Calculated properties

DFT-r2SCAN run on CaEuPt2 in Cmcm finished: V/N = 23.6 Å^3/atom
DFT-r2SCAN run on hexagonal Lu3Pt2RhSn3 in P-62m, No. 189 finished: V/N = 20.4 Å^3/atom
DFT-PBE run on orthorhombic BaCuPrTe3 in Cmcm, No. 63 finished: V/N = 33.4 Å^3/atom
DFT-PBE run on Na3AlP2 in Ibam finished: V/N = 22.9 Å^3/atom [experimental value: volume = 22.63 Å³/atom (diffraction)]
DFT-r2SCAN run on Cs2Te in Cmcm finished: V/N = 56.0 Å^3/atom
DFT-r2SCAN run on orthorhombic BaPt2Zn3 in Cmcm, No. 63 finished: V/N = 20.0 Å^3/atom
DFT-r2SCAN run on orthorhombic Ge2LaRh in Cmcm, No. 63 finished: V/N = 20.7 Å^3/atom
DFT-r2SCAN run on orthorhombic Al2Ni2Si2Y3 in Amm2, No. 38 finished: V/N = 18.2 Å^3/atom
DFT-r2SCAN run on TiNb2Ni4Pt3 in Cm finished: V/N = 13.9 Å^3/atom
DFT-r2SCAN run on orthorhombic Mo2Re2S8Zn in Imm2, No. 44 finished: V/N = 17.5 Å^3/atom
DFT-r2SCAN run on cubic HNSi in P213, No. 198 finished: V/N = 9.2 Å^3/atom
DFT-PBE run on hexagonal Mn3N2 in P63/mmc, No. 194 finished: V/N = 10.1 Å^3/atom
DFT-r2SCAN run on orthorhombic BiNbTi2 in Ama2, No. 40 finished: V/N = 18.9 Å^3/atom
r2SCAN+rVV10 run on tetragonal Cs2H4Mg in I4/mmm, No. 139 finished: V/N = 18.9 Å^3/atom [experimental value: Cs2H4Mg (Pnma): volume = 23.59 Å³/atom (diffraction)]
DFT-r2SCAN run on BaSrYTaO6 in F-43m finished: V/N = 14.8 Å^3/atom
r2SCAN+rVV10 run on trigonal Bi4La2Mg3 in P-3m1, No. 164 finished: V/N = 33.1 Å^3/atom
r2SCAN+rVV10 run on tetragonal PdS4SnTl2 in I4/mcm, No. 140 finished: V/N = 24.5 Å^3/atom
DFT-r2SCAN run on monoclinic EuH8Tc in C2/m, No. 12 finished: V/N = 8.4 Å^3/atom
PBE+U run on LiCoPO4 in Pc finished: V/N = 12.5 Å^3/atom [experimental value: LiCoPO4 (Pnma): volume = 10.17 Å³/atom (298 K, diffraction)]
DFT-r2SCAN run on tetragonal H4LiV in P4/mmm, No. 123, no spin finished: V/N = 6.4 Å^3/atom
DFT-r2SCAN run on LiMn3Pt2Sn3 in Imm2 finished: V/N = 19.8 Å^3/atom
DFT-r2SCAN run on monoclinic ZnSO4·H2O in C2/c, No. 15 finished: V/N = 9.8 Å^3/atom [experimental value: volume = 9.83 Å³/atom (diffraction)]
DFT-HSE06 run on rhombohedral YOF in R-3m finished: V/N = 13.1 Å^3/atom [experimental value: volume = 13.10 Å³/atom (diffraction)]
DFT-PBE run on tetragonal MgNiPt2 in I4/mmm, No. 139 finished: V/N = 14.6 Å^3/atom
r2SCAN+U run on Cs2AlCrF6 in Fm-3m finished: V/N = 16.2 Å^3/atom
r2SCAN+rVV10 run on trigonal As2O11Si4 in P3m1, No. 156 finished: V/N = 15.7 Å^3/atom
PBE0 run on monoclinic KO8S2Sc in C2, No. 5 finished: V/N = 16.6 Å^3/atom
DFT-PBE run on tetragonal B4Ru4Y in P42/n, No. 86 finished: V/N = 12.4 Å^3/atom [experimental value: B4Ru4Y (I41/acd): volume = 11.56 Å³/atom (diffraction)]
r2SCAN+rVV10 run on Pb2PdI6 in P21/c finished: V/N = 35.9 Å^3/atom
r2SCAN+U+rVV10 run on monoclinic Br4CrV in C2/c, No. 15 finished: V/N = 26.0 Å^3/atom
r2SCAN+U run on ZnVSiO4 in Imma finished: V/N = 9.8 Å^3/atom
DFT-r2SCAN run on Tc3Rh in P63/mmc finished: V/N = 14.0 Å^3/atom